Within DFT (LDA), VTaCSe₂ [P3m1] (+1.5% biaxial strain in the (11-20) plane) is found to have an average volume per atom of 15.7 Å3/atom. Within Stillinger-Weber (force field), ordered Hg₀.₂₅Zn₀.₇₅S [Cm] is found to have an average volume per atom of 21.2 Å3/atom. Within rSCAN, TiAl₂ [P6/mmm] is found to have an average volume per atom of 15.9 Å3/atom. When TiAl2 (Cmmm) is measured, the volume is 16.09 Å³/atom (diffraction). Ga₂In₂N₃As [Cm] was studied in hybrid DFT (HSE06), where its average volume per atom equals 16.0 Å3/atom. Within HSE03, TaTiVCu [Ama2] is found to have an average volume per atom of 14.9 Å3/atom. CaPdGaGe [R3m] was studied in r2SCAN+D3(BJ)-ATM, where its average volume per atom equals 20.6 Å3/atom. Al₆P₂As₃Sb [P3m1] was studied in optB86b-vdW, where its average volume per atom equals 23.3 Å3/atom. HIrS₂ [R3m] was studied in DFT (r2SCAN), where its average volume per atom equals 16.7 Å3/atom. Within DFT (r2SCAN), NaTi₂BiO₆ [R3] is found to have an average volume per atom of 11.8 Å3/atom. Ga₂AlN₂P [P3m1] (+2% biaxial strain in the (11-20) plane) was studied in DFT (PBEsol), where its average volume per atom equals 14.1 Å3/atom. HfTiLi2 [P4mm] was studied in DFT (PBEsol), where its average volume per atom equals 19.3 Å3/atom. SiC [P4₂/mnm] (-1.6% biaxial strain in the (001) plane) was studied in EDIP (force field), where its average volume per atom equals 11.1 Å3/atom. Experimentally, unstrained SiC (R3m) has a volume of 10.36 Å³/atom (diffraction).